Q: What does PET-OMAD-S (machine-learned potential) give for SiSe2 (I-42d)?
A: The elastic constant C44 is 25.22 GPa, the Poisson's ratio (Hill average) is 0.209, the longitudinal speed of sound in a polycrystal is 3.172 km/s, the transverse speed of sound in a polycrystal is 1.923 km/s and the elastic Debye temperature is 215.3 K.

Task: estimate the LDA result for ScAgZnAl (F-43m).
Answer: volume 16 Å³/atom

Q: What does r2SCAN give for Li2CdSnS4 (I-42m) (+3% (001) biaxial strain)?
A: The lowest optical phonon at the zone centre (negative if imaginary) is 72.65 cm⁻¹, the mean electronic relative permittivity is 4.792, the long-wavelength refractive index (mean over directions) is 2.189 and the birefringence (extraordinary less ordinary index) is -0.112.

Q: What does HSE06 give for BeZn3S4 (I-42m)?
A: The mean electron mass is 0.24 m_e.

Q: What does r2SCAN+SOC give for AgBiS2 (P-4m2) (on the lattice of AgInS2)?
A: The theoretical band gap is 0.2 eV.
When unstrained AgBiS2 (alloy, Fm-3m) is measured, the band gap is 0.98 eV (295 K, UV-Vis-NIR absorption).

Q: What does PBEsol give for MgLaPd2Ga (I-4m2) (remark: without LO-TO splitting)?
A: The top optical phonon is 273 cm-1.

Q: What does r2SCAN give for Sr2N2Cl (C2/c) (-3% biaxial strain in the (001) plane)?
A: The volume is 19 Å³/atom.

Task: estimate the PBEsol result for VSi2 (Fddd) (remark: without LO-TO splitting).
Answer: top optical phonon 479 cm-1

Task: estimate the PBEsol result for B5P2AsBi2 (C2) (remark: doubtful).
Answer: mean electron mass 0.28 m_e

Task: estimate the rigid-ion Morse (force field) result for MgAl2O4 spinel (Fd-3m) (-1.6% biaxial strain in the (111) plane).
Answer: volume 9 Å³/atom
When unstrained MgAl2O4 (Fd-3m) is measured, the volume is 9.87 Å³/atom (diffraction).

Task: estimate the LDA result for TlGaSSe (C2/m).
Answer: theoretical band gap 0.3 eV

Task: estimate the r2SCAN+D4 result for LaCuO (P4/nmm).
Answer: theoretical band gap 0.0 eV